NaCl-type CsI ((001) in-plane biaxial strain of +3%) was studied in PBE, where its calculated smallest valence-to-conduction band gap at the same k-point equals 3.890 eV. Experiment gives unstrained CsI (Pm-3m) a band gap of 6.2 eV.